Computed values

Task: estimate the GGA-PBE result for TaMn3B4 (Pm).
Answer: max. atomic spin moment ms 1.240 μ_B

Task: estimate the LDA result for Mo3ReS8 (Pmm2) (+0.8% biaxial strain in the (010) plane).
Answer: electronic DOS in a window of about ±0.4 eV centered on the Fermi energy 0.306 states/eV per atom

Q: What does r²SCAN give for CsLiSnN2 (P-4m2) (-0.5% biaxial strain in the (001) plane)?
A: The me* is 0.24 m_0.

Task: estimate the r²SCAN result for PbFCl-type ZrOS ((110) biaxial strain, ε = -3.6%).
Answer: strain perpendicular to the (110) plane 2.913 %

Task: estimate the GGA-PBE result for SrCu2O2 (I41/amd, no. 141) ((001) biaxial strain, ε = +0.8%).
Answer: mean atomic volume 15 A^3/atom

Q: What does r²SCAN give for W4S5Se3 (Pm, no. 6)?
A: The computed min. direct gap is 1.283 eV.

Task: estimate the PBE+D3(BJ) result for TiNbI8 (C2, no. 5).
Answer: mean distance d_avg of the 6 nearest atoms from the Nb site 2.791 Å

Q: What does LDA give for Cu2As2O7 (C2/m, no. 12)?
A: The magnetic moment is 0.0 μB per atom.

Task: estimate the GGA-PBEsol result for theta-TaN (P-6m2, no. 187) ((0001) biaxial strain, ε = -2%).
Answer: mean atomic volume 10 A^3/atom
In experiments on unstrained TaN (P-6m2), the volume is 10.78 Å³/atom (diffraction).

Q: What does GGA-PBEsol give for Ga2Al2SbPAs2 (Aem2, no. 39) ((010) biaxial strain, ε = -3%) (remark: doubtful: the gap is so narrow that the bands may be inverted)?
A: The harmonic average of the effective mass of holes over crystal directions is 0.154 m_0.

Q: What does GGA-PBE give for tetragonal SrZrO3 (I4/mcm, no. 140) (-2% [110] uniaxial strain)?
A: The computed VBM–CBM gap is 3.7 eV.

Q: What does r²SCAN give for a sheet of CoBrCl (+1.5% biaxial strain in its plane)?
A: The max. atomic spin moment ms is 2.609 μ_B, the ΔE vs. the undeformed cell is 3.013 meV atom⁻¹ and the mean normal membrane stress (tension positive) is 0.820 N/m.

Q: What does GGA-PBE give for FeCoNi2 (Fm-3m, no. 225)?
A: The magnetic moment is 1.4 μB per atom.

Task: estimate the rev-vdW-DF2 result for ZnGeO2 (Pnma, no. 62).
Answer: mean atomic volume 16 A^3/atom

Q: What does HSEsol give for InAlN2 (P3m1, no. 156)?
A: The computed min. direct gap is 1.901 eV.
Experimentally, Al0.5In0.5N (alloy, wurtzite, P63mc) has an optical gap of 2.56 eV (film, sputtered on sapphire, degenerate n-type 10^20-10^21 cm-3, Burstein-Moss shifted).

Q: What does LDA give for InGaBi2 (P3m1)?
A: The enthalpy of formation is 0.0 eV per atom.